DFT results

the study of adsorption in HSE06+D4 (starting from r2SCAN's structures) predicts that a (10-1)-oriented CuZn₄AlS₆ surface (C2) has an energy of adsorption of CO from the D4-corrected HSE06 hybrid functional of -0.81 eV.

r2SCAN predicts that Ta4Ni2Pt3 (Imm2) has a shear elastic modulus of 92 GPa and a Young's modulus E of 246 GPa.

r2SCAN predicts that chalcopyrite BeSnAs2 (I-42d) has a ρ_calc of 5.17 g/cc, an energy relative to competing phases of -73 meV atom⁻¹ and a cohesive energy (E_coh) of 3.43 eV atom⁻¹.

r2SCANh predicts that PbLu15W7TcO48 (P1) has a cell volume per atom of 12.0 Å³ per atom.

r2SCAN predicts that Zr₂TiN₄ (P2/m) has a ρ_calc of 5.46 g/cc, a cohesive energy (E_coh) of 6.49 eV atom⁻¹ and a DOS(EF) of 0.183 per eV per atom.

r2SCAN+D4 predicts that Lu₆Y₄Te₁₅ (C2/m) has a compression modulus of 35 GPa.

r2SCAN gives TiW₂MnFe₅Al₃ (I-4m2) a shear elastic modulus of 164 GPa and a Young's modulus E of 402 GPa.

HSE06 gives K7NaSn8O12 (R3) a formation energy of -1.42 eV atom⁻¹.

r2SCAN gives a (110)-oriented Nb₁₀O₂₃ surface (C2/m) an E_vac − EF of 3.90 eV.

r2SCAN+U predicts that Ca12Cr11TaO48 (C222) has a cell volume per atom of 13.8 Å³ per atom.

r2SCAN predicts that Hf₅Pd₃ (P4/mmm) has a ρ_calc of 13.18 g/cc, an energy relative to competing phases of 30 meV atom⁻¹, a cohesive energy (E_coh) of 6.04 eV atom⁻¹ and a DOS(EF) of 0.73 per eV per atom.

r2SCAN+rVV10 gives a (010)-oriented Pb₂ZrTiO₈ surface (P2/c) (remark: about 0.3 eV more on a face of like energy) an ionization potential (semilocal DFT) of 7.30 eV and an E_vac − E_CBM (semilocal DFT) of 5.02 eV.

r2SCAN gives RbAgZrTe2S (P21/m) a cell volume per atom of 29.7 Å³ per atom.

r2SCAN predicts that Y₂Ir₆B (Fm-3m) has a formation energy of -0.71 eV atom⁻¹.

r2SCAN+rVV10 predicts that the (10-12) surface of RhPb (P6/mmm) has an E_surf of 1.33 J m-2.

the study of doping limits (r2SCAN, against HSE06's band edges) predicts that CsAcTa₂O₇ (P4/mmm) has a VBM-referenced Fermi energy at the hole-doping limit of 1.45 eV.

HSE06 gives bismuth iron oxide (BiFeO₃) (Pcca) a formation energy of -1.44 eV atom⁻¹.

r2SCAN+rVV10 predicts that Ga2WN4 (I-4) has a cell volume per atom of 13.3 Å³ per atom.

When SnO (P4/nmm) is measured, the cohesive energy is 837.1 kJ/mol, or 4.338 eV per atom (enthalpy of atomisation at 298.15 K). When SnO (tP4, P4/nmm) is measured, the density is 6.45 g/cm³. r2SCAN predicts that tin(II) oxide (SnO) (P2₁3) has a ρ_calc of 6.14 g/cc, an energy relative to competing phases of 143 meV atom⁻¹ and a cohesive energy (E_coh) of 4.27 eV atom⁻¹.

r2SCAN gives Ca₂CuAu₂ (C2/c) a cell volume per atom of 22.2 Å³ per atom.

r2SCAN predicts that Sc₂CBi (R-3m) has a ρ_calc of 6.84 g/cc, an energy relative to competing phases of 10 meV atom⁻¹, a cohesive energy (E_coh) of 5.25 eV atom⁻¹ and a DOS(EF) of 0.28 per eV per atom.

RPBE predicts that Ba₁₃Au₁₄Bi₁₄ (P-3) (compare: mixture) has a RPBE band gap of 0.00 eV.

band alignment (HSE06, as a correction to r2SCAN) predicts that a (110)-oriented Gd₂ZrO₅ surface (Cmcm) (remark: about 0.5 eV less on a face of like energy) has an Ev(cubic SiC) − Ev at the HSE06 level of 0.05 eV and a minimum band offset relative to cubic SiC at the most stable surface (HSE06) of 0.05 eV.

r2SCAN predicts that Hf₇Ti₂Ge₂N₈ (P-6m2) has a compression modulus of 227 GPa.

r2SCAN, against HSE06's band edges gives a Hᵢ center in CuZn₂AlSe₄ (I-42m) a donor ionization energy of 0.95 eV, an acceptor level above the VBM of 1.29 eV, a deepest defect level measured from the nearest band edge of 0.95 eV and a ΔE_form(H_i, q = +1) at the VBM of 0.86 eV.

HSE06 gives a V_O× center in hafnium germanate (HfGeO₄) (I4₁/a) (oxygen chemical potential at its upper limit) a defect formation energy of 4.30 eV.

r2SCAN predicts that ReNi₂ (Immm) has a cell volume per atom of 11.8 Å³ per atom.

r2SCAN+rVV10 predicts that HgOS (P21) has a ρ_calc of 7.23 g/cc and a cohesive energy (E_coh) of 2.92 eV atom⁻¹.

Experimentally, Tl2ZrS3 (P21/m) has a volume of 25.30 Å³/atom (293 K, diffraction). r2SCAN+rVV10 predicts that Tl₂ZrS₃ (P2₁/m) has a cell volume per atom of 25.3 Å³ per atom.

r2SCAN gives Nb₁₁FeSi₂₄ (C222) a net spin moment of 0.00 μB/atom.

In experiments on CoIn2S4 (Fd-3m), the density is 4.726 g/cm³ (spinel, X-ray density). r2SCAN+rVV10 predicts that CoIn2S4 (Fd-3m) has a ρ_calc of 4.73 g/cc, an energy relative to competing phases of 11 meV atom⁻¹ and a cohesive energy (E_coh) of 3.91 eV atom⁻¹.

r2SCAN+rVV10 gives a (001)-oriented ordered Sb₂Se₂.₆₂₅S₀.₃₇₅ surface (P-1) an E_surf of 0.21 J m-2.